Calculations on full-Heusler TiFe2Ge (Fm-3m) with r2SCAN meta-GGA yield a Poisson's ratio (Hill average) of 0.238, a longitudinal speed of sound in a polycrystal of 7.270 km/s, a transverse speed of sound in a polycrystal of 4.265 km/s and an elastic Debye temperature of 618.1 K.
Calculations on CrMo3 (Fm-3m) (at a pressure of 5 GPa) with optB88-vdW yield a Poisson's ratio (Hill average) of 0.314, a longitudinal speed of sound in a polycrystal of 6.677 km/s, a transverse speed of sound in a polycrystal of 3.474 km/s and an elastic Debye temperature of 473.5 K.
Calculations on CaLa2O4 (Fd-3m) with CAM-B3LYP yield a Poisson's ratio (Hill average) of 0.311, a longitudinal speed of sound in a polycrystal of 5.618 km/s, a transverse speed of sound in a polycrystal of 2.943 km/s and an elastic Debye temperature of 368.6 K.
Calculations on C (Fd-3m) with DFT (PBEsol) yield a Poisson's ratio (Hill average) of 0.080, a Vickers hardness (empirical estimate) of 79.43 GPa, a longitudinal speed of sound in a polycrystal of 18.02 km/s, a transverse speed of sound in a polycrystal of 12.18 km/s and an elastic Debye temperature of 2225 K. As measured, it has a Poisson's ratio of 0.07 (diamond, 298 K), a Vickers hardness of 7000 kgf/mm², or 68.65 GPa (diamond), a longitudinal speed of sound of 18200 m/s, or 18.2 km/s (diamond, natural diamond), a transverse speed of sound of 12.8 km/s (diamond) and a Debye temperature of 1840 K (diamond, approximate value).
With r2SCAN meta-GGA, we obtain for Cd3SbCl3 (Pm-3m) a Poisson's ratio (Hill average) of 0.311, a longitudinal speed of sound in a polycrystal of 3.971 km/s, a transverse speed of sound in a polycrystal of 2.078 km/s and an elastic Debye temperature of 233.1 K.
Calculations on alpha-carbon monoxide (P213) with BEEF-vdW yield a Poisson's ratio (Hill average) of 0.385.
With r2SCAN meta-GGA, we obtain for Mo3IrN (Pm-3m) (constrained to the Cr3IrN lattice) a Poisson's ratio (Hill average) of 0.299, a longitudinal speed of sound in a polycrystal of 8.240 km/s, a transverse speed of sound in a polycrystal of 4.413 km/s and an elastic Debye temperature of 648.6 K.
With r2SCAN meta-GGA, we obtain for MgSn3N4 (Pm-3m) a Poisson's ratio (Hill average) of 0.256, a longitudinal speed of sound in a polycrystal of 6.476 km/s, a transverse speed of sound in a polycrystal of 3.709 km/s and an elastic Debye temperature of 525.2 K.
Calculations on BaTiO3 (barium metatitanate) (Pm-3m) (constrained to the BaTaO3 lattice) with r2SCAN meta-GGA yield a Poisson's ratio (Hill average) of 0.205, a longitudinal speed of sound in a polycrystal of 6.723 km/s, a transverse speed of sound in a polycrystal of 4.097 km/s and an elastic Debye temperature of 562.4 K. In the lab, unstrained BaTiO3 (P4mm) shows a longitudinal speed of sound of 5.3 km/s (piezoelectric transducer material) and a transverse speed of sound of 2.9 km/s. In the lab, unstrained BaTiO3 (tetragonal, P4mm) shows a Poisson's ratio of 0.332 (293 K, polycrystal average from single-crystal data).
Calculations on ZnTiCl6 (Fm-3m) with DFT (PBEsol) yield a Poisson's ratio (Hill average) of 0.318, a longitudinal speed of sound in a polycrystal of 5.378 km/s, a transverse speed of sound in a polycrystal of 2.778 km/s and an elastic Debye temperature of 309.6 K.
Calculations on TaTi3C4 (Pm-3m) with DFT (PBEsol) yield a Poisson's ratio (Hill average) of 0.213, a longitudinal speed of sound in a polycrystal of 8.618 km/s, a transverse speed of sound in a polycrystal of 5.203 km/s and an elastic Debye temperature of 790.0 K.
Calculations on Ta5Ti3 (Im-3m) with DFT (PBEsol) yield a Poisson's ratio (Hill average) of 0.385, a longitudinal speed of sound in a polycrystal of 4.214 km/s, a transverse speed of sound in a polycrystal of 1.821 km/s and an elastic Debye temperature of 237.7 K.
With DFT (PBEsol), we obtain for BaSrAgSb (F-43m) a Poisson's ratio (Hill average) of 0.250, a longitudinal speed of sound in a polycrystal of 3.294 km/s, a transverse speed of sound in a polycrystal of 1.903 km/s and an elastic Debye temperature of 197.9 K.
Calculations on LiAg3 (Pm-3m) with vdW-DF-cx yield a Poisson's ratio (Hill average) of 0.343, a longitudinal speed of sound in a polycrystal of 3.816 km/s, a transverse speed of sound in a polycrystal of 1.866 km/s and an elastic Debye temperature of 246.2 K.
With DFT (PBEsol), we obtain for Sr2TiOsO6 (Fm-3m) a Poisson's ratio (Hill average) of 0.291, a longitudinal speed of sound in a polycrystal of 6.783 km/s, a transverse speed of sound in a polycrystal of 3.684 km/s and an elastic Debye temperature of 536.1 K.
Calculations on Ta3Pd (Pm-3n) with r2SCAN meta-GGA yield a Poisson's ratio (Hill average) of 0.308, a longitudinal speed of sound in a polycrystal of 4.714 km/s, a transverse speed of sound in a polycrystal of 2.482 km/s and an elastic Debye temperature of 319.9 K.
With HSE06 hybrid DFT, we obtain for TiIr3Ga2 (P4/mmm) (at a pressure of 5 GPa) a Poisson's ratio (Hill average) of 0.318, a longitudinal speed of sound in a polycrystal of 5.321 km/s, a transverse speed of sound in a polycrystal of 2.749 km/s and an elastic Debye temperature of 381.6 K.
With vdW-DF2, we obtain for MgRh2S4 (Fd-3m) (on the lattice of MnRh2S4) a Poisson's ratio (Hill average) of 0.348, a longitudinal speed of sound in a polycrystal of 5.712 km/s, a transverse speed of sound in a polycrystal of 2.755 km/s and an elastic Debye temperature of 343.4 K.
Calculations on pyrite platinum diphosphide with r2SCAN meta-GGA yield a Poisson's ratio (Hill average) of 0.219, a longitudinal speed of sound in a polycrystal of 6.378 km/s, a transverse speed of sound in a polycrystal of 3.827 km/s and an elastic Debye temperature of 504.3 K.
With r2SCAN meta-GGA, we obtain for TaMo2 (Fd-3m) a Poisson's ratio (Hill average) of 0.390, a longitudinal speed of sound in a polycrystal of 5.154 km/s, a transverse speed of sound in a polycrystal of 2.188 km/s and an elastic Debye temperature of 286.8 K.
Calculations on SrCoSb (P63/mmc) with HSE06 hybrid DFT yield a Poisson's ratio (Hill average) of 0.322, a longitudinal speed of sound in a polycrystal of 4.071 km/s, a transverse speed of sound in a polycrystal of 2.085 km/s and an elastic Debye temperature of 238.7 K.
Calculations on pyrite-type zinc dioxide with DFT (PBEsol) yield a Poisson's ratio (Hill average) of 0.313, a longitudinal speed of sound in a polycrystal of 6.688 km/s, a transverse speed of sound in a polycrystal of 3.487 km/s and an elastic Debye temperature of 545.4 K.
Calculations on NaBaCdBi (F-43m) with DFT (PBEsol) yield a Poisson's ratio (Hill average) of 0.311, a longitudinal speed of sound in a polycrystal of 2.596 km/s, a transverse speed of sound in a polycrystal of 1.358 km/s and an elastic Debye temperature of 141.7 K.
Calculations on Nb (Pm-3n) with r2SCAN meta-GGA yield a Poisson's ratio (Hill average) of 0.478, a longitudinal speed of sound in a polycrystal of 4.660 km/s, a transverse speed of sound in a polycrystal of 0.956 km/s and an elastic Debye temperature of 123.1 K. Measurements on Nb (Im-3m) find a longitudinal speed of sound of 5.1 km/s (298 K) and a transverse speed of sound of 2.11 km/s (ultrasonic). Measurements on Nb (bcc, Im-3m) find a Poisson's ratio of 0.38 (293 K) and a Debye temperature of 265 K.
Calculations on Al4As3Sb (I-42m) with DFT (PBEsol) yield a Poisson's ratio (Hill average) of 0.270, a Vickers hardness (empirical estimate) of 5.449 GPa, a longitudinal speed of sound in a polycrystal of 5.441 km/s, a transverse speed of sound in a polycrystal of 3.055 km/s and an elastic Debye temperature of 349.0 K.
Calculations on Rh7Zn (Fm-3m) with N12 yield a Poisson's ratio (Hill average) of 0.283, a longitudinal speed of sound in a polycrystal of 5.908 km/s, a transverse speed of sound in a polycrystal of 3.252 km/s and an elastic Debye temperature of 451.7 K.
With DFT (PBEsol), we obtain for KVN2 (Fd-3m) a Poisson's ratio (Hill average) of 0.370, a longitudinal speed of sound in a polycrystal of 7.295 km/s, a transverse speed of sound in a polycrystal of 3.311 km/s and an elastic Debye temperature of 430.1 K.
With DFT (PBEsol), we obtain for TaW2 (Fd-3m) a Poisson's ratio (Hill average) of 0.355, a longitudinal speed of sound in a polycrystal of 4.675 km/s, a transverse speed of sound in a polycrystal of 2.218 km/s and an elastic Debye temperature of 288.8 K.
Calculations on BaBiO3 (barium bismuth oxide) (Pm-3m) with HSE06 hybrid DFT yield a Poisson's ratio (Hill average) of 0.275, a longitudinal speed of sound in a polycrystal of 5.162 km/s, a transverse speed of sound in a polycrystal of 2.873 km/s and an elastic Debye temperature of 373.8 K.
Calculations on Ti3GaC (Pm-3m) with DFT (PBEsol) yield a Poisson's ratio (Hill average) of 0.237, a longitudinal speed of sound in a polycrystal of 7.575 km/s, a transverse speed of sound in a polycrystal of 4.447 km/s and an elastic Debye temperature of 609.5 K.
With HSE12, we obtain for ZrCu4Zn (F-43m) a Poisson's ratio (Hill average) of 0.296, a longitudinal speed of sound in a polycrystal of 5.069 km/s, a transverse speed of sound in a polycrystal of 2.728 km/s and an elastic Debye temperature of 377.1 K.
With DFT (PBEsol), we obtain for simple cubic elemental silicon a Poisson's ratio (Hill average) of 0.397, a longitudinal speed of sound in a polycrystal of 6.856 km/s, a transverse speed of sound in a polycrystal of 2.831 km/s and an elastic Debye temperature of 378.8 K. When Si (Fd-3m) is measured, the Debye temperature is 645 K (compiled low-temperature limit). When Si (cubic, Fd-3m) is measured, the transverse speed of sound is 5.3 km/s. When Si (diamond cubic, Fd-3m) is measured, the Poisson's ratio is 0.28 (300 K, (100) orientation). When Si (diamond structure, Fd-3m) is measured, the longitudinal speed of sound is 8433 m/s.